Computed values

r2SCAN predicts that BaO3Re (P63/mmc, no. 194) has a volume of 13.6 Å³ per atom.
r2SCAN predicts that ZrRu3B (Pm-3m) has an energy of formation of -0.50 eV per atom.
r2SCAN gives BaPd4Se6 (C2/m) a density of 6.34 g/cm³, an energy above competing phases of 32 meV/atom and a cohesive energy of 3.76 eV/atom.
r2SCAN gives AgNO3 (Ama2, no. 40) an energy of formation of -0.28 eV per atom. In the lab, AgNO3 (Pbca) shows a formation enthalpy of -124.4 kJ/mol (298 K).
r2SCAN+U gives Li3Fe2PdF12 (Cmm2) a calculated least direct gap of 1.45 eV.
r2SCAN predicts that EuO3Si (Cmc21, no. 36) (remark: the magnetic order is undecided) has a largest atomic moment of 6.78 μB, a magnetisation of 1.13 T, a size of the spin polarisation at Fermi level of 100 % and a lead of parallel spins over the best other order of 3 meV per magnetic atom.
r2SCAN gives HK2O4Ta (Cm, no. 8) a density of 5.04 g/cm³, an energy above competing phases of 8 meV/atom and a cohesive energy of 5.28 eV/atom.
r2SCANh predicts that FO3V2 (Amm2, no. 38) has a calculated least direct gap of 1.17 eV and a density of 4.55 g/cm³. When FO3V2 (rutile, P42/mnm) is measured, the density is 4.57 g/cm³ (X-ray density, X-ray cell).
r2SCAN predicts that FeK3O9Te2 (R-3m, no. 166) has an energy of formation of -1.46 eV per atom.
r2SCAN gives AsFeLi (P4/nmm, no. 129) a density of 4.85 g/cm³, a cohesive energy of 3.53 eV/atom and a states at Fermi level of 0.08 per eV per atom.
r2SCAN predicts that SrMnOS (P63mc) has a gain of the lowest order found, collinear or not, over the try's own of 12.0 meV per magnetic atom, a gain of a non-collinear order with the crystal held of 11.4 meV per magnetic atom, an angle between the nearest spins that lie on no one line of 120 °, a gain of a non-collinear order over the lowest collinear one of 10.3 meV per magnetic atom, a gain of a non-coplanar order over the lowest flat or collinear one of 0.0 meV per magnetic atom and a lead of the lowest order, collinear or not, over parallel spins of 109 meV per magnetic atom.
r2SCAN+rVV10 gives BiCl6Rb3 (Fm-3m, no. 225) a net moment of 0.00 μB per atom.
PBE predicts that Au2Ho3Mg3Rh (P-62m, no. 189) has an energy of formation of -0.66 eV per atom.
r2SCAN predicts that Ca3LaSbTe3 (P4/mmm, no. 123) has a volume of 33.5 Å³ per atom.
r2SCAN gives B2 MgTl (Pm-3m) a shear modulus of 5 GPa and a Young's modulus of 14 GPa.
PBE predicts that AgAsS2 (Pc, no. 7) has an energy above competing phases of 36 meV/atom.
r2SCAN predicts that F6NaRb2Rh (Fm-3m, no. 225) has a volume of 15.2 Å³ per atom. In experiments on it, the volume is 15.31 Å³/atom (diffraction).
PBE0 gives dolomite C2CaMgO6 a calculated band gap of 8.01 eV.
r2SCAN predicts that NaTaO2 (P63/mmc) has a shear modulus of 119.5 GPa and a Young's modulus of 291 GPa.
HSE06 predicts that InNi6Pa8 (R-3, no. 148) has a calculated band gap of 0.00 eV.
PBE predicts that Bi2TeO6 (Cmce) has a volume of 14.0 Å³ per atom.
r2SCAN predicts that Fe5Ge2U3 (P4/mmm, no. 123) has a largest atomic moment of 2.88 μB, a magnetisation of 1.12 T and a size of the spin polarisation at Fermi level of 5 %.
r2SCAN+rVV10, from the elastic constants predicts that vacancy-ordered double perovskite I6Rb2Ti has a longitudinal sound speed of a polycrystal of 2.34 km/s, a shear sound speed of a polycrystal of 1.26 km/s and a Debye temperature from the elastic constants of 120 K.
a study of an altermagnet's splitting in HSE06 (with r2SCAN+U's k-mesh correction) predicts that Fe2O5V (Cc, no. 9) has a mean altermagnetic splitting in HSE06 of 0.050 eV.